DFT results

[r2SCAN+rVV10] Au2NbIrTe4 in P2/m, spin-restricted: mean atomic volume = 28 A^3/atom
[r2SCAN] Ni11GaGe6O24 in P-3m1: mean atomic volume = 10 A^3/atom
[r2SCAN] Hg3V2O6 in P2_1/c: mean atomic volume = 17 A^3/atom
[r2SCAN+rVV10] Li2Mg12ScAlO16 in P4/mmm: mean atomic volume = 9 A^3/atom
[r2SCAN+rVV10] ordered W0.5Mo0.5SeS in Pm: mean atomic volume = 19 A^3/atom
[r2SCANh] CuGaSi2AsP3 in P1: mean atomic volume = 19 A^3/atom
[r2SCAN] Ca3Ta4Nb2O12 in Pmm2: mean atomic volume = 13 A^3/atom
[r2SCAN] K6MgBr6Cl2 in Fm-3m: mean atomic volume = 35 A^3/atom
[r2SCAN] CsIO3 in R3m: mean atomic volume = 21 A^3/atom; vs measured: volume = 20.37 Å³/atom (296 K, diffraction)
[r2SCAN+rVV10] C22H3 in P-1, spin-restricted: mean atomic volume = 8 A^3/atom
[r2SCAN] Ir4ZnGa2Ge3 in P21212: mean atomic volume = 15 A^3/atom
[r2SCAN] Ca2CuN2 in I4/mmm: mean atomic volume = 15 A^3/atom
[r2SCAN] LiVFe2Si2 in P-3m1: mean atomic volume = 12 A^3/atom
[r2SCAN] CaNd6Sc7Te14 in R-3: mean atomic volume = 29 A^3/atom
[r2SCAN] RaIn4Te7 in Pc: mean atomic volume = 39 A^3/atom
[PBEsol] Al2CrN3 in Cmc2_1: mean atomic volume = 11 A^3/atom
[r2SCAN] Y2Au3Al5 in Ibam: mean atomic volume = 19 A^3/atom
[r2SCAN+rVV10] Mg2Pd3O8 in C2/m: mean atomic volume = 11 A^3/atom
[HSE06+D3] CaCdSeS in R3m: mean atomic volume = 22 A^3/atom
[r2SCAN+rVV10] CaIn2N2 in R-3m: mean atomic volume = 16 A^3/atom
[r2SCAN] LiY2Mg2AlB12 in Pmm2: mean atomic volume = 10 A^3/atom
[r2SCAN+rVV10] BaSe3 in P-42_1m: mean atomic volume = 28 A^3/atom; vs measured: volume = 28.15 Å³/atom (diffraction)
[r2SCAN] RuBe3 in Pmmn: mean atomic volume = 9 A^3/atom
[r2SCAN+rVV10] InAsF6 in R-3: mean atomic volume = 14 A^3/atom